Simulation summary

YIr (space group P63/mmc, No. 194) by r2SCAN => volume 22.6 Å³ per atom; vs experiment: YIr (Pm-3m): volume = 19.65 Å³/atom (diffraction)
SrEu(CO3)2 (space group R3m) by r²SCAN+rVV10 => volume 12.4 Å³ per atom
CsLuF4 (space group Fmmm) by r2SCAN => volume 17.7 Å³ per atom
Cu2FeO3 (space group Cmc21) by r2SCAN => volume 11.5 Å³ per atom
PbYbF4 (space group I41/amd, No. 141) by HSE06 => volume 16.1 Å³ per atom
delta-AgV2O5 by r2SCAN => volume 11.8 Å³ per atom
YNiSn (space group Pnma, No. 62) by r2SCAN => volume 20.2 Å³ per atom; vs experiment: volume = 20.30 Å³/atom (diffraction)
PbLaO2Cl (space group Cmcm, No. 63) by r²SCAN+rVV10 => volume 19.7 Å³ per atom
KNaPd2H6 (space group Fm-3m, No. 225) by r2SCAN => volume 9.9 Å³ per atom
GaTaF6 (space group R-3) by r2SCAN => volume 17.7 Å³ per atom
PtBi2 (space group C2/m, No. 12) by r²SCAN+rVV10 => volume 25.5 Å³ per atom; vs experiment: PtBi2 (Pa-3): volume = 25.09 Å³/atom (diffraction)
Li2CdSiO4 (space group Pmn21) by r2SCAN => volume 10.9 Å³ per atom; vs experiment: Li2CdSiO4 (Pnma): volume = 11.11 Å³/atom (diffraction)
Li2SnS3 (space group C2/c, No. 15) by r2SCAN => volume 18.2 Å³ per atom; vs experiment: volume = 18.06 Å³/atom (296 K, diffraction)
AlF3·3H2O (space group Pc) by r²SCAN+rVV10 => volume 8.1 Å³ per atom
Li2MnPO3N (space group Pmn21, No. 31) by r²SCAN+rVV10 => volume 10.3 Å³ per atom
SrThBr6 (space group Pmma, No. 51) by r²SCAN+rVV10 => volume 29.8 Å³ per atom
NaOH·2H2O (space group Pmm2, No. 25) by r²SCAN+rVV10 => volume 8.5 Å³ per atom
InI (space group Pm-3m, No. 221) by HSEsol => volume 35.1 Å³ per atom; vs experiment: InI (Cmcm): volume = 37.20 Å³/atom (diffraction)
alpha-NaVO2 by PBE => volume 10.4 Å³ per atom
Ca3CdPb2 (space group P-3m1, No. 164) by r2SCAN => volume 28.9 Å³ per atom
LiCN (space group Pmmn, No. 59) by r2SCAN => volume 11.9 Å³ per atom; vs experiment: LiCN (Pnma): volume = 17.69 Å³/atom (diffraction)
CrVF5 (space group C2/c, No. 15) by r²SCAN+rVV10 => volume 12.7 Å³ per atom
AgSnF6 (space group P-1) by PBE => volume 16.5 Å³ per atom; vs experiment: volume = 14.73 Å³/atom (diffraction)
NiCrO4 (space group Cmcm, No. 63) by r2SCAN => volume 11.3 Å³ per atom; vs experiment: volume = 11.51 Å³/atom (diffraction)